Calculations on BaMg3La2 [#123] with MACE-MPA-0 (machine-learned potential) (remark: without LO-TO splitting) yield a highest optical phonon frequency at Γ of 195 cm^-1.

Calculations on ordered In0.75Ga0.25P0.75As0.25 [#6] (-2.25% biaxial strain parallel to (001)) with PET-OMAD-S+D3(BJ) (machine-learned potential) yield a strain energy per atom of 9.638 meV atom⁻¹ and a mean in-plane stress σ_∥ (positive = tensile) of -2.880 GPa.

With DFT-r2SCAN, we obtain for WNbMoAl [#99] a c-axis resistivity–mean free path product of 12.01 10⁻¹⁶ Ω m².

Calculations on YScF6 [#225] with DFT (LDA) yield a low-frequency dielectric constant of 6.8.

Calculations on 2H delafossite copper aluminum oxide with rigid-ion Morse (force field) yield an atomic volume of 9.8 A^3/atom. Measurements on it find a volume of 9.99 Å³/atom (diffraction).

Calculations on Mg3GaC [#221] with WC (remark: without LO-TO splitting) yield a highest optical phonon frequency at Γ of 568 cm^-1.

With BEEF-vdW, we obtain for Nb2MoZn [#123] an atomic volume of 16.7 A^3/atom.

With DFT-r2SCAN, we obtain for Hf2BSe [#194] an electronic density of states near the Fermi level (within about 0.2 eV) of 0.376 states/eV per atom.

With WC, we obtain for MgNiIn [#107] (constrained to the MgPtIn lattice) a computed band gap E_g of 0.00 eV.

Calculations on MnZn3Te4 [#111] (+1.6% biaxial strain parallel to (110)) with revM11 yield a magnetic moment of 0.00 μ_B/atom.

With DFT-HSE06, we obtain for SrMgCu2 [#166] a C13 of 16.43 GPa, a C33 of 50.89 GPa, a C44 of 13.53 GPa, a Poisson's ratio from the Hill-averaged bulk and shear moduli of 0.303, a polycrystalline longitudinal sound velocity of 3.758 km s⁻¹ and an aggregate shear-wave velocity V_S of 1.999 km s⁻¹.

Calculations on SrAg2SiS3Se [#1] with DFT-HSE06 yield a formation energy from the elements of -0.96 eV per atom.

Calculations on CaZnGa4O8 [F-43m] with GFN1-xTB (tight binding) yield a bulk modulus B of 99 GPa.

Calculations on ScZrIr2 [#225] with AM05 yield an atomic volume of 16.9 A^3/atom.

With DFT-r2SCAN, we obtain for ordered Mg0.4Cd0.4Hg0.2Te [#160] (remark: without LO-TO splitting) a highest optical phonon frequency at Γ of 272 cm^-1.

With DFT-PBEsol, we obtain for RuPb2 [#140] an elastic Debye temperature θ_D of 224.6 K.